DFT results

r²SCAN+U gives the (11-1) surface plane of Ni<sub>15</sub>ZnSi<sub>8</sub>O<sub>32</sub> (No. 12) a surface energy per unit area of 1.8 J/m².

r²SCAN, against HSE06's band edges gives a Sb atom occupying a S lattice site in ZnCaOS (No. 186) a defect acceptor level above the valence band edge of 1.70 eV, a depth of the defect's deepest level from the nearer band edge of 1.70 eV, a defect-related photoluminescence (PL) peak energy of 1.71 eV and a classical capture barrier height in the configuration coordinate diagram of 1.17 eV.

r²SCAN+rVV10 predicts that InHgCuTe<sub>3</sub> (No. 122) has a shear elastic modulus of 18 GPa and an elastic modulus (E) of 48 GPa.

In the lab, Ge (Fd-3m) shows a work function of 4.4 eV (300 K). DFT-r2SCAN gives the (100) surface plane of β-tin Ge a vacuum work function of 4.3 eV.

DFT-r2SCAN predicts that the (100) surface plane of SnY<sub>2</sub>Se (No. 141) (remark: on (100), next to Sn and Y) has a kinetic barrier to dissociation of surface-bound H<sub>2</sub> with the r2SCAN meta-GGA of 0.91 eV, a r2SCAN H<sub>2</sub>(g) dissociative chemisorption barrier of 0.709 eV, a H<sub>2</sub> dissociated-state energy with the fragments next to each other (r2SCAN meta-GGA) of 0.52 eV and an energy of the H<sub>2</sub> dissociation transition state with the r2SCAN functional of 0.71 eV.

r²SCAN+rVV10 gives MgZn3Se4 (I-42m) a ΔH<sub>f</sub> of -1.0 eV/atom.

DFT-r2SCAN predicts that SrRb<sub>2</sub>Br<sub>4</sub> (No. 55) has a computed minimum direct band gap of 4.91 eV.

r²SCAN+U gives a neutral O vacancy in NiSnTeO6 (P-31c) a change in net magnetic moment per vacancy of 0.00 μ_B.

r²SCAN+rVV10 gives NaMgSb (P4/nmm) a bulk modulus B<sub>0</sub> of 30 GPa.

r²SCAN0 gives SnGeF<sub>6</sub> (No. 140) (no spin) a ΔH<sub>f</sub> of -2.6 eV/atom.

DFT-r2SCAN predicts that Hf20Si12ON3 (P-31m) (no spin) has a ρ of 11.33 g/cm3, an atomisation energy per atom of 6.72 eV/atom and an electronic DOS g(E<sub>F</sub>) of 0.249 per eV per atom.

Experiment gives Si2ON2 (Cmc21) a volume of 11.76 Å³/atom (diffraction). r²SCANh gives Si2ON2 (Cmc21) a V/N of 12 Å3/atom.

r²SCAN+rVV10 predicts that IrO2 (P42/mnm) has a shear elastic modulus of 106 GPa and an elastic modulus (E) of 285 GPa.

DFT-r2SCAN gives Al<sub>8</sub>CuY<sub>2</sub> (No. 123) a shear elastic modulus of 58 GPa and an elastic modulus (E) of 141 GPa.

DFT-r2SCAN gives the (01-18) surface plane of W<sub>3</sub>Nb<sub>5</sub> (No. 166) a surface energy per unit area of 2.7 J/m².

optB86b-vdW gives La2C (R-3m) a magnetic moment per atom of 0.0 μB/atom.

r²SCAN+rVV10 predicts that SnAg<sub>2</sub>SrSe<sub>4</sub> (No. 23) has a ρ of 5.79 g/cm3, an energy above the convex hull of competing phases of 10 meV atom⁻¹ and an atomisation energy per atom of 3.62 eV/atom.

DFT-r2SCAN predicts that LiSr4B3N6 (Im-3m) has a r2SCAN electronic dielectric constant of 3.88.

DFT-r2SCAN gives the (111) surface plane of Rh<sub>2</sub>P (No. 225) a surface energy per unit area of 1.7 J/m².

the study of adsorption in HSE06+D4 (starting from r²SCAN's structures) predicts that the (110) surface plane of AgNaO (No. 139) has a HSE06-D4 adsorption energy of CO of -1.09 eV.

r²SCAN+U predicts that Ni<sub>4</sub>Li<sub>2</sub>Si<sub>4</sub>O<sub>13</sub> (No. 2) has a V/N of 10 Å3/atom.

DFT-r2SCAN gives W<sub>31</sub>Ta (No. 225) a bulk modulus B<sub>0</sub> of 319 GPa.

r²SCAN+D4 gives the (201) surface plane of VS<sub>2</sub>I<sub>2</sub> (No. 2) a surface energy per unit area of 0.2 J/m².

DFT-r2SCAN predicts that the (010) surface of LiCd2InSe4 (Pmn21) has a surface energy per unit area of 0.3 J/m².

DFT-r2SCAN predicts that Zr<sub>7</sub>As<sub>4</sub> (No. 12) has a surface energy of the most stable facet and termination of 1.48 J/m².

r²SCAN+rVV10 predicts that Ni<sub>3</sub>Mg<sub>2</sub>Si Laves phase has a V/N of 13 Å3/atom.

DFT-r2SCAN gives the (111) surface of Sr4Zr3O10 (Fmm2) a surface energy per unit area of 1.1 J/m².

DFT-r2SCAN gives Rb2MgWO2(PO4)2 (P1) a magnetic moment per atom of 0.0 μB/atom.

DFT-HSE06 predicts that In31ZrTe16S32 (Cm) has a computed energy band gap of 0.7 eV.

G0W0 from r²SCAN gives KGe<sub>3</sub>AsP<sub>2</sub> (No. 26) a computed minimum direct gap minus fundamental gap from G0W0, excluding exciton binding of 0.29 eV.

DFT-r2SCAN gives Sn<sub>3</sub>Li<sub>4</sub>S<sub>8</sub> (No. 166) a magnetic moment per atom of 0.0 μB/atom.

DFT-r2SCAN gives the (120) surface of Hf3TiN2 (Amm2) a surface energy per unit area of 2.2 J/m².